Calculated properties

DFT-LDA run on rock-salt CrN (remark: not the ground state) finished: bulk modulus = 343 GPa; vs lab value: bulk modulus = 257 GPa (powder, 300 K, synchrotron X-ray diffraction in a large-volume press)
DFT (r2SCAN) run on Tl2SeBr6 (Fm-3m) finished: mean electron effective mass = 0.36 m_e
mBJ run on rutile TiO2 (P42/mnm) (remark: doubtful) finished: mean electron effective mass = 0.86 m_e; vs lab value: TiO2 (anatase, I41/amd): electron mass = 1 m_e (single crystal)
DFT (PBEsol) run on Mg2CdZnS4 (P4mm) finished: lattice constant a = 3.686 Å, lattice constant c = 10.42 Å, density = 4.159 g/cm³, mean distance to the nearest neighbour = 2.553 Å, shortest distance from Zn to its first shell of neighbours = 2.500 Å, longest distance from Zn to its first shell of neighbours = 2.606 Å
SevenNet-l3i5 (machine-learned potential) run on ScBiO3 (Cm) finished: formation energy = -2.29 eV/atom
DFT-LDA run on NiRu2 (Immm) finished: volume = 12.2 Å³/atom
AM05 run on SiO2 (P6422), -0.5% uniaxial strain along [11-20] finished: calculated band gap = 5.80 eV; vs lab value: SiO2 (P3221): optical gap = 8.5 eV (the onset of absorption, not the exciton's peak, at 80 K, by optical absorption, on a single crystal)
RPBE run on CeAg2Si2 (I4/mmm) (remark: doubtful) finished: density of states within about 0.2 eV of the Fermi level = 1.327 states/eV per atom, spin polarisation near the Fermi level = 73.42 %
DFT (PBE) run on MnCuTe2 (P-3m1), +1.5% shear strain between [11-20] and [0001] finished: mean distance to the nearest neighbour = 2.793 Å, shortest distance from Cu to its first shell of neighbours = 2.784 Å, longest distance from Cu to its first shell of neighbours = 2.963 Å
PBE+D3(BJ) run on BiI (P63/mmc) (remark: doubtful) finished: density of states within about 0.2 eV of the Fermi level = 1.112 states/eV per atom
optB86b-vdW run on Ta3Ge4Si2 (C2), +1.5% shear strain between [010] and [001] finished: density of states within about 0.2 eV of the Fermi level = 0.385 states/eV per atom
DFT (PBEsol) run on GeSc2Te4 (I-4m2) finished: lowest optical phonon at the zone centre (negative if imaginary) = -30.47 cm⁻¹